Computed values

Compound & Space group & Case & observed & Method & Result \\
\hline
tetragonal LaHg$_3$Al & I4mm, no. 107 & - & - & HSE06 & mean density of states in a window of roughly ±0.2 eV centred on E$_F$ 0.340 states/eV per atom \\
Sc2TiO & Cmmm & on the lattice of Sc2ZrO & - & BLYP & mean density of states in a window of roughly ±0.2 eV centred on E$_F$ 1.079 states/eV per atom; Fermi-surface average of v$_F$ 2.309 10⁵ m/s \\
cubic PbFeO$_3$ & Pm-3m, no. 221 & - & PbFeO3 (charge-ordered orthorhombic perovskite superstructure, Cmcm): ordered moment = 3.8 μB (for Fe, 2 K, neutron powder diffraction) & HSE06 & mean density of states in a window of roughly ±0.2 eV centred on E$_F$ 0.112 states/eV per atom; spin polarization near E$_F$ 56.91 %; maximum spin magnetic moment on a single atom 3.655 μ_B \\
monoclinic ZrTaSi$_2$ & P2$_1$/m, no. 11 & - & - & r2SCAN & mean density of states in a window of roughly ±0.2 eV centred on E$_F$ 0.413 states/eV per atom \\